We ran HSEsol on AgI (F-43m) and found that its average volume per atom is 34 Å³ per atom. Experiment gives it a volume of 34.31 Å³/atom (diffraction).
When Ti4O7 (P-1) is calculated with revPBE, the average volume per atom is 11 Å³ per atom. In experiments on it, the volume is 10.57 Å³/atom (diffraction).